When BaGa2 (space group P4/nmm) is calculated with PET-OMAD-S (machine-learned potential), the energy of formation is -0.46 eV/atom. We ran r²SCAN on AlWCAs (space group P3m1, #156) (remark: doubtful: it includes the strain energy of another functional's geometry) and found that its energy of formation is 0.29 eV/atom. When FeB-type YNi (space group Pnma) (at 2.5 GPa) is calculated with GGA-PBEsol, the volume is 18.8 Å³/atom. Measurements on YNi (Pnma) at ambient pressure find a volume of 20.34 Å³/atom (diffraction). When SrZn₂Ge₂ (space group I4/mmm, #139) ((001)-plane biaxial strain: +1%) is calculated with r²SCAN, the lattice constant a is 4.430 Å, the lattice constant c is 10.46 Å, the density is 5.885 g/cm³, the mean distance to the nearest neighbour is 2.725 Å, the shortest distance from Sr to its first shell of neighbours is 3.378 Å and the longest distance from Sr to its first shell of neighbours is 3.426 Å. When unstrained SrZn2Ge2 (I4/mmm) is measured, a = 4.391, c = 10.632 Å (powder XRD). When RuCoNiSi₆ (space group P3m1, #156) ((0001)-plane biaxial strain: -1.5%) is calculated with GGA-PBE, the lattice constant a is 3.781 Å, the lattice constant c is 9.878 Å, the density is 5.258 g/cm³, the mean distance to the nearest neighbour is 2.324 Å, the shortest distance from Ru to its first shell of neighbours is 2.403 Å and the longest distance from Ru to its first shell of neighbours is 2.555 Å. We ran GGA-PBEsol on a free-standing 2D crystal of ordered Sn₀.₅Ge₀.₅Bi₂Te₄ (in-plane uniaxial ε = +1%, ⊥ shortest lattice translation) and found that its energy relative to the unstrained cell is 0.485 meV/atom and its uniaxial stress, positive in tension is 0.749 N/m. We ran GGA-PBE on rock-salt PbSe (space group Fm-3m) (+0.8% biaxial strain in the (001) plane) and found that its hole mass (harmonic mean over directions) is 0.138 m_e, its energy relative to the unstrained cell is 1.395 meV/atom and its mean in-plane stress, positive in tension is 0.959 GPa. As measured, unstrained PbSe (Fm-3m) has a hole mass of 0.34 m_e (300 K). When cubic WO₃ is calculated with MACE-MPA-0 (machine-learned potential), the volume is 14.4 Å³/atom. Measurements on WO3 (P21/c) find a volume of 13.22 Å³/atom (diffraction). We ran SevenNet-l3i5 (machine-learned potential) on Li2CoCl4 (space group Cmmm) and found that its volume is 19.4 Å³/atom. We ran GGA-PBEsol on a free-standing 2D crystal of MoTe₂ (biaxial in-plane strain ε = +2.4%) and found that its energy relative to the unstrained cell is 12.97 meV/atom and its mean in-plane stress, positive in tension is 2.422 N/m. When PtZn₃SiS₂ (space group R3̄m, #166) is calculated with PET-OMat-S (machine-learned potential), the lowest optical phonon at the zone centre (negative if imaginary) is -127.4 cm⁻¹. We ran GGA-PBE on Si₂CGe (space group P3m1, #156) ((0001)-plane biaxial strain: -1.5%) (remark: doubtful) and found that its energy relative to the unstrained cell is 5.438 meV/atom. When ordered Hf₀.₅Zr₀.₅O₂ (space group P4̄m2, #115) is calculated with HSE06@PBE, the calculated band gap is 6.29 eV. We ran PBE+U on BaNi₂B₂O₆ (space group I4/mcm, #140) and found that its largest spin moment on one atom is 1.760 μB. When ordered Ga₀.₇₅Al₀.₂₅N (space group Pm, #6) is calculated with revTPSS, the hole mass (harmonic mean over directions) is 0.512 m_e. We ran MACE-MPA-0 (machine-learned potential) on Cd₂In₃ScO₈ (space group R3̄m, #166) and found that its volume is 14.2 Å³/atom. When TaWO₅ (space group Amm2, #38) ((100)-plane biaxial strain: +3%) is calculated with PET-OMAD-S (machine-learned potential), the volume is 14.2 Å³/atom. We ran GGA-PBEsol on NiPd₃ (space group Pm3̄m, #221) and found that its elastic Debye temperature is 360.9 K. We ran GGA-PBE on ordered Hf₀.₂₅Ti₀.₇₅O₂ (space group C2/m, #12) (+0.8% [001] uniaxial strain) and found that its calculated smallest direct gap is 1.965 eV. When Pb₂RuTaO₆ (space group P4/mmm, #123) is calculated with GGA-PBEsol, the net moment is 0.09 μB/atom. When CuAu-ordered Al₀.₅In₀.₅As (space group P4̄m2, #115) (+1.6% [110] uniaxial strain) is calculated with GGA-PBE, the hole mass (harmonic mean over directions) is 0.113 m_e, the energy relative to the unstrained cell is 1.276 meV/atom and the uniaxial stress, positive in tension is 0.975 GPa. We ran MACE-MPA-0 (machine-learned potential) on ScPb₂TaO₆ (space group Amm2, #38) (-1% [001] uniaxial strain) (remark: without LO-TO splitting) and found that its top optical phonon is 707 cm-1. As measured, unstrained ScPb2TaO6 (Fm-3m) has a highest zone-centre phonon of 830 cm⁻¹ (Raman scattering). We ran PET-MAD-S 1.6 (machine-learned potential) on ordered Hf₀.₅Zr₀.₅S₁.₇₅Se₀.₂₅ (space group Cm, #8) and found that its energy of formation is -1.80 eV/atom. When ordered Ga₀.₂Al₀.₈P₀.₆As₀.₄ (space group Imm2, #44) is calculated with PBE0@PBE, the calculated smallest direct gap is 2.779 eV.